Simulation summary

Q: What does PET-MAD-S 1.6+D3(BJ) (machine-learned potential) give for CsBaTeF (P4/nmm)?
A: The Voigt–Reuss–Hill shear modulus is 13.46 GPa, the E_VRH is 34.46 GPa, the elastic stiffness constant C11 is 39.67 GPa, the elastic stiffness constant C12 is 18.00 GPa, the elastic stiffness constant C13 is 17.52 GPa and the elastic stiffness constant C33 is 50.34 GPa.

Q: What does HSE06+D3 give for GaAlS3 (Cmc21) (-2.25% biaxial strain in the (010) plane)?
A: The longest Al bond length in the first coordination shell is 2.465 Å and the perpendicular strain ε_⊥ along the (010) normal is 1.460 %.

Q: What does DFT-LDA give for titanium(IV) sulfide (R-3m) (at 3 GPa)?
A: The cell volume per atom is 18.0 Å³ per atom.
As measured, TiS2 (C2/m) at ambient pressure has a volume of 39.12 Å³/atom (diffraction).

Task: estimate the GGA-PBEsol result for Ba2CaAu (Pmmn) (-0.8% biaxial strain in the (100) plane).
Answer: cell volume per atom 41.3 Å³ per atom